Calculated properties

| compound | symmetry | observed | functional | r2SCAN gap with SOC [eV] |
|---|---|---|---|---|
| RbHIBr | Pm | - | r2SCAN with spin–orbit coupling | 4.24 |
| C6H26N4O10S2 | P-1 | - | r2SCAN with spin–orbit coupling | 6.25 |
| LaYCo2O6 | Pmc2_1 | - | r2SCAN with spin–orbit coupling | 0.88 |
| C34H38N4O2 | P-1 | - | r2SCAN with spin–orbit coupling | 1.26 |
| Tl3LaO6 | P2_1/m | - | r2SCAN with spin–orbit coupling | 0.58 |
| LaYGa2O6 | Pmc2_1 | - | r2SCAN with spin–orbit coupling | 4.41 |
| Zr(O2)(SO4) | Pnma | - | r2SCAN with spin–orbit coupling | 2.85 |
| KVO2(SO4) | P2_12_12_1 | - | r2SCAN with spin–orbit coupling | 2.04 |
| PdH6C4O4 | P21/m | - | r2SCAN with spin–orbit coupling | 0.89 |
| K2Li2PdO4 | C2/m | - | r2SCAN with spin–orbit coupling | 1.24 |
| Sc2TeO6 | P321 | - | r2SCAN with spin–orbit coupling | 3.73 |
| ZnGaCl4 | P-1 | - | r2SCAN with spin–orbit coupling | 3.68 |
| ordered Mg0.2Cd0.8O | I-4 | - | r2SCAN with spin–orbit coupling | 0.66 |
| KNaTeCl6 | P312 | - | r2SCAN with spin–orbit coupling | 2.93 |
| SrMg2Sn2O7 | I4/mmm | - | r2SCAN with spin–orbit coupling | 2.40 |
| ordered Rb1.5Na0.5CeS3 | C2/m | - | r2SCAN with spin–orbit coupling | 1.45 |
| BiSbSeBr | R-3m | - | r2SCAN with spin–orbit coupling | 0.00 |
| Ba3MgGeN4 | Pnna | - | r2SCAN with spin–orbit coupling | 1.82 |
| Li7PaSe6 | R3 | - | r2SCAN with spin–orbit coupling | 1.76 |
| LiCu2TaSe4 | P-42m | - | r2SCAN with spin–orbit coupling | 1.67 |
| CsYCdCl6 | P312 | - | r2SCAN with spin–orbit coupling | 4.86 |
| BiCuP2Se6 | R-3 | BiCuP2Se6 (P-31c): band gap = 1.2 eV (powder, 295 K, diffuse reflectance) | r2SCAN with spin–orbit coupling | 1.23 |
| Cs3Ag3Ta2S8 | C2 | - | r2SCAN with spin–orbit coupling | 2.47 |
| LiTl2AgS4 | I-4 | - | r2SCAN with spin–orbit coupling | 0.67 |
| Li2CeCu2S4 | C2/m | - | r2SCAN with spin–orbit coupling | 0.33 |
| BaPaTaO6 | P-31c | - | r2SCAN with spin–orbit coupling | 3.54 |
| RbNa3Pa4S12 | Im-3 | - | r2SCAN with spin–orbit coupling | 1.72 |
| C7H6N2O8 | C2 | - | r2SCAN with spin–orbit coupling | 2.47 |
| ZnGa4As4S | R3m | - | r2SCAN with spin–orbit coupling | 0.94 |
| TlAgZrSeS2 | P2_1/m | - | r2SCAN with spin–orbit coupling | 0.82 |
| VSbF10 | P-1 | - | r2SCAN with spin–orbit coupling | 3.01 |
| Na5P3O10·6H2O | P-1 | - | r2SCAN with spin–orbit coupling | 5.26 |